Computed values

MoIr4Rh2Ga (space group P4/mmm, tetragonal) by r²SCAN+D3(BJ) => volume per atom 14 A^3/atom
InBi2Se4 (space group R-3m) by r²SCAN+D3(BJ) => volume per atom 28 A^3/atom
Ba2Cu2BiS5 (space group C2/m, monoclinic) by r²SCAN+D3(BJ)-ATM => volume per atom 23 A^3/atom
Co6Ni3Cu (space group Amm2, orthorhombic) by SevenNet-0 (machine-learned potential) => volume per atom 11 A^3/atom
Rb2SiF6 (space group Fm-3m, cubic) by DFT-r2SCAN => volume per atom 16 A^3/atom
MgNb2C (space group Cm, monoclinic) by r²SCAN+SOC => volume per atom 16 A^3/atom
TiCoNi4Al4 (space group Cm) by r²SCAN+rVV10 => volume per atom 12 A^3/atom
Hf3Al2 (space group P42/mnm, tetragonal) by DFT-r2SCAN => volume per atom 20 A^3/atom
ordered Mg0.4Zn0.6S (space group C2, monoclinic) by r²SCAN+D3(BJ)-ATM => volume per atom 21 A^3/atom
BaPtAuAsSb (space group P4/nmm, tetragonal) by DFT-r2SCAN => volume per atom 24 A^3/atom
Ba2MgP2 (space group Cmc21, orthorhombic) by PET-OMat-S (machine-learned potential) => volume per atom 31 A^3/atom
Ce4TeSe3Cl4 (space group I4mm, tetragonal) by DFT-PBEsol => volume per atom 24 A^3/atom
ordered Hf1.5Ti1.5Si2 (space group Amm2, orthorhombic) by PET-MAD-S 1.6 (machine-learned potential) => volume per atom 17 A^3/atom
La4Au6CuAgAl8 (space group I-42m) by DFT-PBEsol => volume per atom 20 A^3/atom
Hf3WPd4Si4 (space group Pm, monoclinic) by DFT-PBEsol => volume per atom 15 A^3/atom
Cu2NiGeS4 (space group Fmm2, orthorhombic) by DFT-PBEsol => volume per atom 17 A^3/atom
Os2O2BrCl3 (space group C2, monoclinic) by rev-vdW-DF2 => volume per atom 19 A^3/atom
Ru3Ir8 (space group C2/m) by MACE-MPA-0 (machine-learned potential) => volume per atom 14 A^3/atom
LiZnPO4 (space group I-4, tetragonal) by DFT-r2SCAN => volume per atom 12 A^3/atom; vs measured: LiZnPO4 (Cc): volume = 11.97 Å³/atom (diffraction)
Cs2K2CdAs2 (space group R-3m) by DFT-HSE06 => volume per atom 44 A^3/atom
SrZn2GaPb (space group Fmm2, orthorhombic) by PET-OMAD-S (machine-learned potential) => volume per atom 23 A^3/atom
Y2InSn2 (space group P4/mbm) by DFT-r2SCAN => volume per atom 27 A^3/atom
Zn6GeO8 (space group Fm-3m) by rigid-ion Morse (force field) => volume per atom 10 A^3/atom
MnBiO4 (space group I41/amd) by SevenNet-0 (machine-learned potential) => volume per atom 14 A^3/atom
CuAl5 (space group Pmmm) by DFT-PBEsol => volume per atom 15 A^3/atom
MoCo2Al (space group P4/mmm, tetragonal) by DFT-r2SCAN => volume per atom 12 A^3/atom
LaRu2In2B (space group P4/mmm) by PET-MAD-S 1.6 (machine-learned potential) => volume per atom 19 A^3/atom
Sc2Se2Te (space group Immm, orthorhombic) by SG4 => volume per atom 26 A^3/atom
TaCo (space group Cmcm, orthorhombic) by EAM (force field) (remark: doubtful: it relaxed to a cell whose proportions differ from the given one's by over 8%) => volume per atom 14 A^3/atom
Hg4Se3S (space group Cm) by DFT-PBEsol => volume per atom 28 A^3/atom
RuCu4Ni4 (space group I4/mmm, tetragonal) by DFT-r2SCAN => volume per atom 11 A^3/atom
LaAu2Ag2 (space group I4/mmm) by r²SCAN+SOC => volume per atom 22 A^3/atom